{"compound": "zeta-niobium(V) oxide", "experiment": "volume 11.91 Å³/atom (diffraction)", "method": "hybrid DFT (HSE06)", "average volume per atom [Å3/atom]": 12.0}
{"compound": "NiV₃O₆", "space_group": "R3̄", "system": "(0001) surface", "method": "DFT (r2SCAN)", "surface energy γ [J/m2]": 0.96}